orthorhombic La2Au3Sb (#25) | HSE06 hybrid DFT | theoretical E_g 0.00 eV
cubic KRbNaInF6 (#216) | evGW0@r²SCAN | theoretical E_g 10.01 eV
tetragonal InAsS4 (#82) | DD-RSH-CAM | theoretical E_g 3.70 eV
rhombohedral RbTlO2 (#160) | DD-RSH-CAM | theoretical E_g 2.86 eV
Mg2LaAg (F-43m) | HSE06 hybrid DFT | theoretical E_g 0.00 eV
LaLuO3 (Pmn21) | B1WC | theoretical E_g 3.78 eV [experiment: LaLuO3 (Pnma): optical gap 5.6 eV (at an unstated temperature, on a single crystal)]
orthorhombic Cd2OSe (#62), cell parameters taken from Cd2OS | PBE0-1/3 | theoretical E_g 1.64 eV
Zr5Ni3 (P4/mmm) | HSEsol+SOC | theoretical E_g 0.00 eV
monoclinic Mg2ZrS3O (#8) | optPBE-vdW | theoretical E_g 2.06 eV
monoclinic Lu2Ti2O7 (lutetium titanate) (#12), uniaxially strained by +1.5% along [001] | r²SCAN+SOC | theoretical E_g 3.96 eV
rhombohedral CaBa2Br6 (#166) | HSE06 hybrid DFT | theoretical E_g 5.22 eV
monoclinic Sc4AsSb2Bi (#10), -2.4% equibiaxial strain in (001) | HSE06 hybrid DFT | theoretical E_g 0.00 eV
trigonal Ag2Ga2S3Te (#156) | HISS+SOC | theoretical E_g 0.00 eV
monoclinic SiS2 (silicon disulfide) (#14) | DFT-LDA | theoretical E_g 2.87 eV
tetragonal Ru2Al3 (#139), +2.25% shear deformation between [100] and [001] | DFT-LDA | theoretical E_g 0.00 eV
Zn2SiO4-III (Pnma), +0.5% biaxial strain in the (010) plane | HSE06 hybrid DFT | theoretical E_g 4.70 eV [experiment: unstrained Zn2SiO4 (willemite, R-3): band gap 5.4 eV]
monoclinic ordered SrSb2.5As0.5 (#8) | HISS | theoretical E_g 0.52 eV
rhombohedral CaHgBr2 (#166), cell parameters taken from CaHgI2 | r²SCANh | theoretical E_g 4.30 eV
rutile MgF2 (P42/mnm), +1.5% shear strain between [001] and [110] | DFT-LDA | theoretical E_g 7.06 eV [experiment: unstrained MgF2 (P42/mnm): band gap 12.0 eV]
hexagonal CsScO2 (#194), cell parameters taken from CsLuO2 | TASK | theoretical E_g 3.80 eV
trigonal KCdSbCl6 (#149), -3% biaxial strain in (0001), no Poisson relaxation | HISS+SOC | theoretical E_g 4.33 eV
monoclinic ordered Sr0.2Ca0.8O (#12), +0.8% equibiaxial strain in (001) | PBEsol+D3(BJ) | theoretical E_g 3.39 eV
rhombohedral ordered SrTe0.25Se0.75 (#166), cell parameters taken from Ba4TeSe3 | RS-DDH | theoretical E_g 3.12 eV
cubic BeCd3Se4 (#215) | HSE06 hybrid DFT | theoretical E_g 2.07 eV
trigonal Fr3HCl2 (#164) | r²SCAN+D3(BJ)-ATM | theoretical E_g 3.06 eV
trigonal Cd5PbS4Se2 (#156) | rev-vdW-DF2 | theoretical E_g 0.80 eV
trigonal Sn6SiC (#156) | DFT-LDA | theoretical E_g 0.00 eV
monoclinic Fr2Li2Hg2Te3Se (#5) | DFT (PBEsol) | theoretical E_g 0.63 eV
rhombohedral GeSbS3 (#160) | HSE03+SOC | theoretical E_g 0.00 eV
cubic Li3VO4 (lithium orthovanadate) (#215) | r2SCAN meta-GGA | theoretical E_g 4.23 eV [experiment: Li3VO4 (Pmn21): optical gap 3.87 eV (single crystal, UV-visible transmission edge)]
tetragonal Rb2TiBr6 (rubidium hexabromotitanate(IV)) (#87) | B1WC | theoretical E_g 2.61 eV
hexagonal W2MoS4Se2 (#187) | optB86b-vdW | theoretical E_g 0.96 eV